| formula | symmetry | system | measured | method | remark | highest phonon wavenumber at q = 0 (without LO–TO splitting) [cm-1] |
|---|---|---|---|---|---|---|
| CuNiY | No. 187 | - | - | BEEF-vdW | without LO-TO splitting | 223 |
| gamma-germanium(IV) nitride | No. 227 | - | highest zone-centre phonon = 856 cm⁻¹ (powder, Raman spectroscopy) | r2SCAN+D3(BJ)-ATM | without LO-TO splitting | 862 |
| NbTaNa2O6 | No. 44 | - | - | DFT (PBEsol) | without LO-TO splitting | 949 |
| KBrF2 | No. 194 | - | - | r2SCAN+D3(BJ) | without LO-TO splitting | 513 |
| CuMg2Pt3 | No. 164 | - | - | MACE-MPA-0 (machine-learned potential) | without LO-TO splitting | 298 |
| MgBaAsBr | No. 129 | - | - | vdW-DF | without LO-TO splitting | 262 |
| BeCd3S3Te | No. 160 | - | - | DFT (PBEsol) | without LO-TO splitting | 464 |
| Mo2Ge | No. 129 | - | - | HSE06 hybrid DFT | without LO-TO splitting | 276 |
| GeAs2Te4 | R-3m | - | - | rVV10 | without LO-TO splitting | 179 |
| CrAs2 (chromium diarsenide) | No. 58 | - | - | SevenNet-0 (machine-learned potential) | not the ground state; doubtful: it relaxed to a cell whose proportions differ from the given one's by over 8%; without LO-TO splitting | 268 |
| GaInCdSe2Te2 | No. 5 | - | - | DFT (PBEsol) | without LO-TO splitting | 235 |
| Pt2ZrMgSr | No. 119 | - | - | PET-OMat-S (machine-learned potential) | without LO-TO splitting | 289 |
| Bi4As2Se3 | No. 164 | -3% uniaxial strain along [1-100], other dimensions held | - | SevenNet-l3i5+D3(BJ) (machine-learned potential) | without LO-TO splitting | 202 |
| HgSc2Se4 | P-42m | - | - | PET-OMat-S (machine-learned potential) | without LO-TO splitting | 268 |
| PtSe6Br2 | No. 2 | - | - | r2SCAN+rVV10 | without LO-TO splitting | 277 |
| IrRuGeSi | No. 65 | - | - | SevenNet-l3i5 (machine-learned potential) | without LO-TO splitting | 372 |
| Ti2PbO5 | No. 5 | - | - | MACE-MPA-0 (machine-learned potential) | without LO-TO splitting | 791 |
| LaRu | Pm-3m | - | - | HSEsol+SOC | without LO-TO splitting | 120 |
| AlSb (aluminium antimonide) | No. 136 | - | AlSb (F-43m): highest zone-centre phonon = 319 cm⁻¹ (infrared reststrahlen reflectivity) | optB88-vdW | without LO-TO splitting | 320 |
| Ta2WCN2 | Cm | - | - | DFT (PBEsol) | without LO-TO splitting | 701 |
| SnHf2 | No. 140 | - | - | MACE-MPA-0 (machine-learned potential) | without LO-TO splitting | 199 |
| Al3InSb2P2 | No. 156 | +1.5% uniaxial strain along [1-100] | - | DFT-LDA | without LO-TO splitting | 424 |
| Cd5S3Te2 | R3m | - | - | PET-OMAD-S (machine-learned potential) | without LO-TO splitting | 287 |
| Ti4MoS5Se5 | P3m1 | - | - | r2SCAN+rVV10 | without LO-TO splitting | 391 |